Calculated properties

lithium niobate in C2/m, +1% uniaxial strain parallel to [010] | DFT (PBEsol) | orientationally averaged effective hole mass (harmonic average): 1.493 m_e | E_strain: 0.588 meV per atom | longitudinal stress in uniaxial tension (+) or compression (−): 1.551 GPa
Mg2Cd2SSeTe2 in Pmm2, -1% (001) biaxial strain | PET-OMat-S (machine-learned potential) | average volume per atom: 30.4 Å³/atom
ZrNF in F-43m | rSCAN | calculated smallest valence-to-conduction band gap at the same k-point: 4.240 eV
BN in Fm-3m | WC | GH: 345.1 GPa | polycrystalline Young's modulus (Hill): 796.6 GPa | single-crystal elastic constant C11: 566.9 GPa | single-crystal elastic constant C12: 292.7 GPa | single-crystal elastic constant C44: 628.4 GPa; vs measured: BN (hexagonal, P63/mmc): Young's modulus = 85.91 GPa (ceramic, 296 K, hot-pressed, anisotropic, parallel direction); BN (zincblende, F-43m): shear modulus = 410 GPa (ceramic, resonance ultrasound spectroscopy with micromechanics correction)
14H-silicon carbide, external pressure of 2.5 GPa | DFT (PBEsol) | unit-cell parameter a: 3.067 Å | lattice parameter c: 35.11 Å | ρ: 3.258 g/cm³ | nearest-neighbor distance averaged over all atoms: 1.878 Å | shortest center-to-vertex distance in the C coordination polyhedron: 1.877 Å | maximum distance from C to its first-shell neighbors: 1.886 Å; vs measured: SiC (6H, P63mc) at ambient pressure: density = 3210 kg/m³, or 3.21 g/cm³ (300 K); SiC (P3m1) at ambient pressure: a = 3.08, c = 35.277 Å (diffraction)
Cd5HgS3Se3 in Cm, +2% (001) biaxial strain | MACE-MPA-0 (machine-learned potential) | average volume per atom: 28.8 Å³/atom
Pt2Al3 in P-3m1, -1.6% biaxial strain in the (0001) plane | MEAM (force field) | E_strain: 8.764 meV per atom | half-trace of the in-plane stress tensor (compression negative): -5.511 GPa
Al3PAsSb in P3m1, -1% uniaxial strain parallel to [11-20] | GW (G₀W₀@PBE) | calculated VBM–CBM gap: 0.97 eV
magnesium zinc oxide Mg3ZnO4 in Pm-3m, -1.2% uniaxial strain parallel to [111] | DFT (PBE) | calculated smallest valence-to-conduction band gap at the same k-point: 3.461 eV
GeTiO4 in F-43m | HSE06 hybrid DFT | calculated VBM–CBM gap: 6.13 eV
tin selenide in P63mc | MACE-MPA-0 (machine-learned potential) (remark: doubtful: it includes the strain energy of another functional's geometry) | relative energy vs. the Pnma polymorph: 134.0 meV per atom
Sn2PtTe6 in P-3m1 | PBE+D3(BJ) | E_form: -0.23 eV atom⁻¹
CuPt-ordered In2AsSb, -0.75% (10-10) biaxial strain | CHGNet 0.3.0 (machine-learned potential) | average volume per atom: 32.7 Å³/atom
Ba2TiRuO6 in Fm-3m | DFT-LDA (remark: doubtful: it includes the strain energy of another functional's geometry) | E_form: -2.84 eV atom⁻¹
calcium titanium tin oxide Ca2TiSnO6 in P4mm, using the Pb2TiSnO6 cell parameters | PBEsol+U | electron effective mass m*: 0.33 m_e
Al4P3As in Amm2 | r2SCAN+D4 | longitudinal wave velocity of the polycrystalline aggregate: 7.532 km s⁻¹ | aggregate shear-wave velocity VS: 4.276 km s⁻¹ | Debye temperature (elastic): 513.7 K
PtPdNi2 intermetallic in P4mm | PET-OMat-S (machine-learned potential) | lowest optical-branch frequency at the BZ center (negative for an imaginary mode): 99.35 cm-1
Na2GeS3 in Cmc21 | DFT (PBEsol) | calculated VBM–CBM gap: 2.37 eV
InSbSeTe2 in R3m | PBE+D3(BJ) | calculated VBM–CBM gap: 0.00 eV
tantalum niobium carbide TaNbC2 in R-3m, external pressure of 1.5 GPa | DFT (PBEsol) (remark: without LO-TO splitting) | maximum zone-center phonon frequency (no LO-TO splitting): 679 cm-1
scandium lutetium oxide ScLuO3 in P3m1, +1.6% (0001) biaxial strain | SevenNet-l3i5+D3(BJ) (machine-learned potential) | average volume per atom: 11.9 Å³/atom
wurtzite cadmium telluride, +2.25% [0001]/[1-100] shear strain | DFT (PBE) | E_strain: 0.641 meV per atom | shearing stress (τ): 0.255 GPa
TiMoSSe3 in P3m1, -3% (0001) biaxial strain | PBE+D3(BJ) | unit-cell parameter a: 3.219 Å | lattice parameter c: 25.14 Å | ρ: 6.075 g/cm³ | nearest-neighbor distance averaged over all atoms: 2.476 Å | shortest center-to-vertex distance in the Se coordination polyhedron: 2.514 Å | maximum distance from Se to its first-shell neighbors: 2.539 Å
YMn2Ge2C in P4/mmm | MACE-MPA-0 (machine-learned potential) | lowest optical-branch frequency at the BZ center (negative for an imaginary mode): -82.13 cm-1
Cs2CuAsBr6 in P4/mmm | PET-OMAD-S (machine-learned potential) | lowest optical-branch frequency at the BZ center (negative for an imaginary mode): 38.04 cm-1
In2SeS in R3m, -1.5% uniaxial strain along [0001] | PBE+D3(BJ) | calculated VBM–CBM gap: 0.36 eV
Nb8As3P5 in Cm, +3% (001) biaxial strain | DFT (PBEsol) | E_strain: 26.02 meV per atom | half-trace of the in-plane stress tensor (compression negative): 8.426 GPa
thortveitite-type Cd2As2O7 in C2/m | PET-MAD-S 1.6 (machine-learned potential) | average volume per atom: 13.7 Å³/atom; vs measured: volume = 13.55 Å³/atom (293 K, diffraction)
Nb2CN in Imm2, +1.5% (001) biaxial strain | SevenNet-0 (machine-learned potential) | average volume per atom: 11.7 Å³/atom
cadmium magnesium sulfide CdMgS2 in P3m1 | DFT (PBE) | calculated smallest valence-to-conduction band gap at the same k-point: 1.914 eV
TiHf2NbO8 in P2, -1.5% uniaxial strain along [010] | vdW-DF-cx (remark: doubtful: the average over energy may be far from the value at the Fermi level itself, and can even change the other way) | electronic density of states near the Fermi level (within about 0.4 eV): 0.332 states/eV per atom | degree of spin polarisation around EF: 49.84 %
GePb2C2 in R3m | optB88-vdW | electronic density of states near the Fermi level (within about 0.2 eV): 0.416 states/eV per atom